MgCuP (P-62m)
functional: PBEsol
density of states within about 0.2 eV of the Fermi level: 0.035 states/eV per atom
shear modulus (Hill average): 53.42 GPa
Young's modulus (Hill average): 136.9 GPa
elastic constant C11: 188.3 GPa
elastic constant C12: 66.31 GPa
elastic constant C13: 58.35 GPa

Ba3Sr3Zn2 (Immm)
functional: HSE06
calculated band gap: 0.00 eV

HfZr2 (I4/mmm)
functional: MACE-MPA-0 (machine-learned potential)
volume: 23.0 Å³/atom

CdGa2Se4 (P-42m)
functional: HSE06
remark: without LO-TO splitting
highest zone-center phonon: 272 cm-1
lab value: CdGa2Se4 (I-4): highest zone-centre phonon 257 cm⁻¹ (single crystal, room-temperature Raman)

Y3PdAl5 (P-62m)
functional: HSE06
calculated band gap: 0.00 eV

Nb2MoAu (Fm-3m)
functional: r²SCAN
volume: 17.3 Å³/atom

TaTiC2 (Pmmn)
functional: MACE-MPA-0 (machine-learned potential)
volume: 10.7 Å³/atom

Ag3ScIn2Te6 (C2)
functional: PBEsol
hole mass (harmonic mean over directions): 0.332 m_e
shear modulus (Hill average): 10.04 GPa
Young's modulus (Hill average): 28.03 GPa
Poisson's ratio (Hill average): 0.396
longitudinal speed of sound in a polycrystal: 3.187 km/s

Sc2GeSe4 (R-3m)
functional: r²SCAN+D3(BJ)
volume: 25.5 Å³/atom

Mn2Sn (P4/nmm)
functional: PBEsol
remark: doubtful; without LO-TO splitting
highest zone-center phonon: 256 cm-1

HfSn2 (Cmcm), (001) in-plane biaxial strain of -2.25%
functional: PBEsol
volume: 21.6 Å³/atom

LuCo2Ge2 (I4/mmm), +1.5% strain applied along the [001] axis
functional: HISS
remark: without LO-TO splitting
highest zone-center phonon: 337 cm-1